Computed values

## BaSrTi2O6 (space group P4/mmm), (001)-plane biaxial strain: +0.75%
PET-OMat-S (machine-learned potential) results
V/N: 12.8 Å³/atom

## Y2Sc2AlInN6 (space group P2/m), (001)-plane biaxial strain: -4.5%
B3LYP results
calculated band gap E_g: 1.87 eV

## MoReS2Te2 (space group P3m1)
LDA results
DOS within ~0.2 eV of E_F: 0.432 states/eV per atom

## CrSnO4 (space group Cmmm)
PBEsol results
heat of formation: -1.80 eV/atom

## Cu2Ta2P3Cl3 (space group Amm2)
PBE results
ρ: 6.291 g/cm3
mean NN distance: 2.406 angstrom
lattice constant a: 8.653 angstrom
unit-cell parameter b: 3.236 angstrom
c-axis lattice parameter: 12.97 angstrom
average of the 4 shortest interatomic distances from the Cu site: 2.351 angstrom

## B2 CuZn
CHGNet 0.3.0 (machine-learned potential) results
V/N: 13.0 Å³/atom
measured: volume = 12.77 Å³/atom (diffraction)

## HgZn2S2Se (space group Imm2)
GLLB-SC results
electron band mass: 0.12 mₑ

## Ga2SeS (space group P3m1)
PET-OMat-S+D3(BJ) (machine-learned potential) results
V/N: 22.9 Å³/atom

## In3GaSe4 (space group P3m1), -2.4% uniaxial strain along [1-100]
PBE+D3(BJ) results
average strain perpendicular to the loading direction: 0.601 %

## InGa5As6 (space group P3m1), -3% uniaxial strain along [0001]
PBE+D3(BJ) results
elastic strain energy: 8.793 meV per atom
applied uniaxial stress (σ > 0 for tension): -3.977 GPa

## MgHgSe2 (space group Pm), +1% biaxial strain in the (001) plane
PET-OMat-S+D3(BJ) (machine-learned potential) results
V/N: 27.9 Å³/atom

## HfW2VN2 (space group P4mm), under 6 GPa pressure
PBEsol results
calculated band gap E_g: 0.00 eV

## ZrTa4W3C8 (space group R3m)
TPSS results
V/N: 11.1 Å³/atom

## SnGe2SiS5 (space group Cm)
PBE results
V/N: 22.4 Å³/atom

## W7Mo (space group C2/m)
r2SCAN results
heat of formation: 0.00 eV/atom

## InAl3O6 (space group R3)
HSE06@PBE results
calculated band gap E_g: 5.19 eV

## Mg4Zn3O7 (space group Imm2), (010) plane strained biaxially by +3%, remaining dimensions unchanged
PBE results
mean NN distance: 2.142 angstrom
minimum first-shell coordination distance d_min of O: 2.142 angstrom
longest O–X distance (X = first-shell neighbor): 2.250 angstrom

## Sn2Ge2Se5S3, ultrathin sheet
PBE results
hole effective mass (harmonic mean over directions): 0.351 mₑ

## InGa3N4 (space group P3m1)
PBEsol results
calculated band gap E_g: 0.68 eV
measured: InGa3N4 (alloy, P63mc): band gap = 2.55 eV (film, 105 nm, 295 K, optical transmission)

## D022 VNi3 (space group I4/mmm), at 4 GPa
MACE-MPA-0 (machine-learned potential) results
V/N: 11.1 Å³/atom
measured: VNi3 (I4/mmm) at ambient pressure: volume = 11.31 Å³/atom (diffraction)

## Ni (space group Im-3m), at 10 GPa
PBEsol results
calculated band gap E_g: 0.00 eV
measured: Ni (Fm-3m) at ambient pressure: band gap = 0 eV (a metal, no gap)

## Mg2SSe (space group P4/mmm), +1.5% uniaxial strain parallel to [110]
PBE results
hole effective mass (harmonic mean over directions): 0.395 mₑ
elastic strain energy: 1.551 meV per atom
applied uniaxial stress (σ > 0 for tension): 1.606 GPa

## CuAu-ordered GaInP2
GLLB-SC results
calculated band gap E_g: 1.85 eV
measured: Ga0.5In0.5P (alloy, F-43m): band gap = 1.9 eV (298 K, direct, random alloy (disordered Ga/In))

## Hf2TiN3 (space group Immm), +3% biaxial strain in the (010) plane
PBEsol results
DOS within ~0.2 eV of E_F: 0.384 states/eV per atom
elastic strain energy: 34.59 meV per atom
mean biaxial stress (tension positive): 16.20 GPa